Simulation summary

SmPO4 (P21/c); LDA; lattice constant a: 6.263 Å; lattice constant b: 6.805 Å; lattice constant c: 7.934 Å; cell angle β: 126.15 degrees [lab value: b = 6.89 Å (powder X-ray diffraction, on the paper's own axes)]
Li₂WO₃(TeO₃) (P2₁/c); r2SCANh; lattice constant a: 5.379 Å; lattice constant b: 12.947 Å; lattice constant c: 8.483 Å; cell angle β: 124.82 degrees
α-Fe2O3 (R-3c); vdW-DF-cx; lattice constant a: 4.952 Å; lattice constant c: 13.675 Å [lab value: a = 5.038, c = 13.78 Å (α (hematite), powder, X-ray diffraction)]
D019 YAl₃; revPBE; lattice constant a: 6.327 Å; lattice constant c: 4.643 Å [lab value: a = 6.276, c = 4.582 Å]
La₂Ti₂O₇ (P2₁); RPBE; lattice constant a: 7.787 Å; lattice constant b: 5.736 Å; lattice constant c: 13.528 Å; cell angle β: 98.22 degrees [lab value: a = 7.809, b = 5.546, c = 13.014 Å (powder diffraction, on the paper's own axes)]
B2 GdRh; vdW-DF3-opt2; lattice constant a: 3.430 Å [lab value: a = 3.44 Å (CsCl type)]
L21 Ni₂TaAl; vdW-DF3-opt2; lattice constant a: 5.948 Å [lab value: a = 5.96 Å]
BaMgF₄ (Cmc2₁); rev-vdW-DF2; lattice constant a: 4.135 Å; lattice constant b: 14.581 Å; lattice constant c: 5.846 Å [lab value: a = 4.119, b = 14.476, c = 5.813 Å (100 K, diffraction, on the paper's own axes)]
La3Te4 (I-43d); r2SCAN+D4; lattice constant a: 9.675 Å [lab value: a = 9.626 Å (cubic Th3P4 type, 300 K, powder XRD Rietveld)]
BaGa2Si2O8 (C2/c); r2SCAN+D3; lattice constant a: 13.455 Å; lattice constant b: 13.206 Å; lattice constant c: 8.715 Å; cell angle β: 100.88 degrees
KBiSe2 (R-3m); HSE06; lattice constant a: 4.270 Å; lattice constant c: 23.158 Å [lab value: a = 4.264, c = 23.029 Å (298 K, diffraction)]
BaMnF₄ (Cmc2₁); PBE+U; lattice constant a: 4.274 Å; lattice constant b: 15.543 Å; lattice constant c: 6.069 Å [lab value: a = 4.22, b = 15.1, c = 6 Å (255 K, diffraction, on the paper's own axes)]
PdH (Fm3̄m); r2SCAN+D4; lattice constant a: 4.069 Å [lab value: a = 4.1 Å (NaCl type, approximate value)]
rock-salt EuSe (Fm-3m); rev-vdW-DF2; lattice constant a: 6.045 Å [lab value: a = 6.19 Å (NaCl type, 298 K)]
scacchite (MnCl₂); r2SCAN0; lattice constant a: 3.710 Å; lattice constant c: 18.232 Å [lab value: a = 3.686 Å (CdCl2 type)]
Na₃WO₄Cl (P4/nmm); GGA-PBE; lattice constant a: 7.606 Å; lattice constant c: 5.407 Å [lab value: a = 7.518, c = 5.36 Å (293 K, diffraction)]
inverse spinel Fe₂TiO₄ (Imma); BEEF-vdW; lattice constant a: 5.924 Å; lattice constant b: 6.030 Å; lattice constant c: 8.681 Å
SbSBr (Pnma); LAK; lattice constant a: 8.637 Å; lattice constant b: 4.061 Å; lattice constant c: 9.981 Å [lab value: a = 8.2, b = 3.95, c = 9.7 Å (diffraction, on the paper's own axes)]
C15 LaPt₂ (Fd3̄m); revTPSS; lattice constant a: 7.756 Å [lab value: a = 7.774 Å (diffraction)]
MnAl₂O₄ spinel (Fd3̄m); rVV10; lattice constant a: 8.291 Å [lab value: a = 8.27 Å (galaxite (spinel))]
CeSi (Pnma); revTPSS; lattice constant a: 8.111 Å; lattice constant b: 3.857 Å; lattice constant c: 5.814 Å [lab value: a = 8.301, b = 3.966, c = 5.965 Å (295 K, neutron powder diffraction, on the paper's own axes)]
Cs5P5Se12 (P-4); r2SCANh; lattice constant a: 14.174 Å; lattice constant c: 7.624 Å [lab value: a = 13.968, c = 7.546 Å (292 K, diffraction)]
1T-TiS2 (P-3m1); BLYP (remark: it relaxed far from the starting structure); lattice constant a: 3.499 Å; lattice constant c: 11.475 Å [lab value: a = 3.412, c = 5.695 Å]
vacancy-ordered double perovskite Cs2TeBr6 (Fm-3m); revPBE; lattice constant a: 11.877 Å [lab value: a = 10.873 Å (diffraction)]
ReCl₃ (R3̄m); BLYP (remark: it relaxed far from the starting structure); lattice constant a: 10.637 Å; lattice constant c: 40.261 Å [lab value: a = 10.27, c = 20.37 Å]
wurtzite ZnS (P63mc); r2SCAN+D4; lattice constant a: 3.792 Å; lattice constant c: 6.222 Å [lab value: a = 3.823, c = 6.261 Å (hexagonal, 299 K)]
triphylite (LiFePO₄); revPBE; lattice constant a: 10.558 Å; lattice constant b: 6.098 Å; lattice constant c: 4.790 Å [lab value: a = 10.332, b = 6.01, c = 4.692 Å (diffraction, on the paper's own axes)]
K₃GdF₆ (P2₁/c); revPBE; lattice constant a: 6.587 Å; lattice constant b: 6.805 Å; lattice constant c: 11.500 Å; cell angle β: 124.35 degrees [lab value: a = 6.376, b = 6.592 Å (single crystal, single-crystal X-ray diffraction, on the paper's own axes)]
AuCl₃ (P2₁/c); vdW-DF2; lattice constant a: 6.602 Å; lattice constant b: 11.376 Å; lattice constant c: 6.819 Å; cell angle β: 116.12 degrees [lab value: a = 6.57, b = 11.04, c = 6.44 Å (X-ray cell quoted from Acta Cryst. 11, on the paper's own axes)]
La₃Si₂ (P4/mbm); LAK; lattice constant a: 8.034 Å; lattice constant c: 4.558 Å [lab value: a = 7.87, c = 4.5 Å]
EuO (Fm-3m); r²SCAN; lattice constant a: 5.052 Å [lab value: a = 5.144 Å (rock salt, 300 K)]
SrCu₂O₂ (I4₁/amd); vdW-DF3-opt2; lattice constant a: 5.450 Å; lattice constant c: 9.834 Å [lab value: a = 5.469, c = 9.826 Å (powder)]